Calculated properties

When face-centered cubic Nb is calculated with GFN1-xTB (tight binding), the volume is 19 Å^3/atom. Experimentally, Nb (Im-3m) has a volume of 18.07 Å³/atom (diffraction).

We ran PBE0@PBE on Cd2SSe in P-4m2 (+2.4% shear, axes [100] and [001]) and found that its calculated direct band gap is 2.340 eV.

We ran PET-MAD-S 1.6 (machine-learned potential) on HfZr2V2N5 in R-3m and found that its lowest Γ-point phonon frequency excluding acoustic modes (imaginary reported as negative) is 85.72 cm-1.

When Cr4VN5 in R-3m is calculated with PET-OMat-S (machine-learned potential), the bulk elastic modulus is 230 GPa.

We ran PBEsol on InAlO3 in P6_3/mmc (-0.5% (0001) biaxial strain) and found that its lowest Γ-point phonon frequency excluding acoustic modes (imaginary reported as negative) is 90.82 cm-1, its average ε∞ is 3.940, its direction-averaged n(0) is 1.985 and its ne − no is -0.051.

We ran PBE on PbSiGe2 in P3m1 (+0.8% (0001) biaxial strain) and found that its out-of-plane strain ε⊥ for the (0001) orientation is -0.436 %.

We ran PBE+D3(BJ) on SnSeTe in P3m1 and found that its DOS near EF (about ±0.2 eV) is 0.518 states/eV per atom and its average Fermi velocity is 7.234 10⁵ m/s.

When KLaZr2O6 in P4/mmm is calculated with PBE, the enthalpy of formation is -3.2 eV atom⁻¹.